Simulation summary

scandium selenide (Sc₂Se) (space group #186) | DFT-PBEsol | volume per atom: 21.9 Å³ per atom
CrRh3 (space group Pm-3m), +1.2% uniaxial strain along [111] | MN15-L (remark: doubtful) | theoretical E_g: 0.00 eV
Sr2AgO2Br (space group R-3m) | DFT-r2SCAN | photon energy at which the absorption coefficient reaches 10 μm⁻¹: 3.574 eV | reflectance at 589 nm: 11.83 % | RI at 589 nm: 2.048 | extinction coefficient at 589 nm: 0.000 | RI at 193 nm: 1.872 | extinction coefficient at 193 nm: 0.397
NiAs-type NbS (space group P63/mmc), at 7.5 GPa | HSE12s | volume per atom: 14.7 Å³ per atom [measured: NbS (P63/mmc) at ambient pressure: volume 15.42 Å³/atom (diffraction)]
cesium rubidium rhenium oxide (CsRbReO₄) (space group #82) | WC | theoretical E_g: 0.47 eV
kesterite-type SnZnCu₂S₄, pressure: 8 GPa | r²SCAN0 | theoretical E_g: 2.61 eV
zirconium platinum sulfide (Zr₃PtS₈) (space group #164) | HSE06+D3 | calculated density: 4.571 g/cc | mean distance to the closest neighbouring atom: 2.509 Å | cell parameter a: 3.620 Å | c lattice constant: 23.21 Å | mean Zr-site bond distance (CN = 6): 2.548 Å
AuTi₄AsO₂ (space group #187) | MACE-MPA-0 (machine-learned potential) (remark: doubtful: it relaxed to a cell whose proportions differ from the given one's by over 8%) | bulk elastic modulus: 157 GPa